1. MgCd₂HgSe₄ [Pmm2], +3% uniaxial strain along [010]: GLLB-SC hole effective mass (harmonic mean over directions) 0.313 m_e
2. CdHg₃STe₃ [Pmm2], +2.25% uniaxial strain along [100], other dimensions held: Stillinger-Weber (force field) strain-induced change in total energy 3.554 meV atom⁻¹, axial stress under uniaxial loading (tensile positive) 1.600 GPa
3. Ba2CeZrO6 [P4/mmm], +1.2% uniaxial strain along [110]: GGA-PBEsol strain-induced change in total energy 1.434 meV atom⁻¹, axial stress under uniaxial loading (tensile positive) 2.559 GPa
4. hexagonal BN, +1.5% uniaxial strain along [1-100]: rVV10 (remark: doubtful) hole effective mass (harmonic mean over directions) 1.062 m_e
5. ZrTi2V2N5 [Immm], +1% biaxial strain in the (001) plane, other dimensions held: GGA-PBE DOS within ~0.2 eV of EF 0.633 states/eV per atom, strain-induced change in total energy 3.755 meV atom⁻¹, mean in-plane stress σ∥ (positive = tensile) 6.166 GPa
6. L10 NiFe [P4/mmm], at 20 GPa: GGA-PBE average volume per atom 10.4 A^3/atom [experiment: NiFe (P4/mmm) at ambient pressure: volume = 11.49 Å³/atom (diffraction)]
7. NiAs-type NiTe [P6₃/mmc], +1% biaxial strain in the (0001) plane, other dimensions held: GGA-PBEsol mean nearest-neighbour distance 2.620 angstrom, shortest Ni–X distance (X in the first shell) 2.587 angstrom, distance from nickel to the furthest atom in its first coordination sphere 2.653 angstrom
8. MnZn₄Se₅ [R3m]: LAK calculated band-gap energy 1.44 eV
9. R8 Si [R-3], +1% biaxial strain in the (0001) plane, other dimensions held: SCC-DFTB (tight binding) min. optical phonon freq. at Γ (imag. as negative) 137.2 cm-1
10. Ti₂CO₂ [I-4m2], at 4 GPa: GGA-PBE (remark: without LO-TO splitting) top zone-centre optical mode 723 cm-1
11. WSSe [Cm], +1.6% biaxial strain in the (100) plane: GFN1-xTB (tight binding) hole effective mass (harmonic mean over directions) 0.675 m_e, strain-induced change in total energy 6.104 meV atom⁻¹, mean in-plane stress σ∥ (positive = tensile) 3.322 GPa
12. KScO₂ [R-3m], -1.6% biaxial strain in the (0001) plane: LDA (VWN) calculated direct gap Eg,dir 4.029 eV
13. TaZr₂N₃ [I4/mmm], +4.5% uniaxial strain along [100]: GGA-PBEsol DOS within ~0.2 eV of EF 0.379 states/eV per atom, axial stress under uniaxial loading (tensile positive) 13.67 GPa
14. PtSe₂, nanosheet: GGA-PBE average in-plane Young's modulus of the sheet 66.16 N/m
15. VNb₃N₄ [R-3m], at 4 GPa: PET-MAD-S 1.6 (machine-learned potential) average volume per atom 10.1 A^3/atom
16. CSi₃ [R3m], -2.4% biaxial strain in the (0001) plane: GGA-PBE strain perpendicular to the (0001) plane 1.802 %
17. WMoN₂ [P-3m1]: PET-OMat-S (machine-learned potential) min. optical phonon freq. at Γ (imag. as negative) 131.2 cm-1
18. RuCu₄Al₁₀ [R-3m], +2.4% biaxial strain in the (0001) plane: GGA-PBE calculated band-gap energy 0.00 eV
19. CoNiSi [F-43m]: PET-OMat-S (machine-learned potential) longitudinal acoustic velocity (polycrystalline average) 5.452 km/s, polycrystalline transverse sound velocity 1.762 km/s, θD from the mean sound velocity 255.2 K
20. Pb₂HfZrO₆ [P4mm], -1% biaxial strain in the (100) plane: GGA-PBEsol calculated band-gap energy 2.07 eV
21. Ni₆GeSi [P4/mmm]: PET-OMAD-S (machine-learned potential) average volume per atom 10.6 A^3/atom
22. PbMgS₂ [I4/mcm]: PET-OMAD-S (machine-learned potential) min. optical phonon freq. at Γ (imag. as negative) -58.78 cm-1
23. InGaSb₂ [P3m1], +3% shear strain between [11-20] and [1-100]: GGA-PBEsol min. optical phonon freq. at Γ (imag. as negative) 27.90 cm-1
24. NaZn2Ta3O10 [P4/mmm]: B3LYP calculated direct gap Eg,dir 2.377 eV
25. Fe₃Co₂Pt [Cmmm]: PET-OMat-S (machine-learned potential) formation enthalpy -0.05 eV per atom
26. 1T-HfS₂, +2% uniaxial strain along [1-100]: PBE+D3(BJ) static εr 30.7 [experiment: unstrained HfS2 (CdI2 type, P-3m1): static permittivity = 23.1 (in the basal plane, 298 K, infrared reflectance)]
27. Mg₂SSe [R-3m], +2.4% biaxial strain in the (11-20) plane: GGA-PBE calculated direct gap Eg,dir 2.381 eV
28. FePd [Pm-3m]: GGA-PBEsol (remark: not the ground state) DOS within ~0.2 eV of EF 1.431 states/eV per atom, average Fermi velocity 2.770 10⁵ m/s, spin polarisation near the Fermi level -85.70 %, C11 126.4 GPa, C12 211.9 GPa, C44 84.45 GPa
29. HgZn₄Se₄Te [Imm2]: GGA-PBE electron effective mass 0.05 m_e
30. CSi5 [Imm2]: GGA-PBE DOS within ~0.2 eV of EF 0.064 states/eV per atom
31. Zr₂SSe₃ [P3m1]: PBE+D3(BJ) arithmetic mean of the Voigt and Reuss shear moduli 27.00 GPa, Hill Young's modulus EH 65.38 GPa, C11 119.6 GPa, C12 24.49 GPa, C13 9.72 GPa
32. In3Al3P2Sb4 [P3m1]: r²SCAN mass density 4.641 g/cm3, mean nearest-neighbour distance 2.574 angstrom, unit-cell edge length a 4.351 angstrom, c 21.27 angstrom, average of the 4 shortest interatomic distances from the P site 2.563 angstrom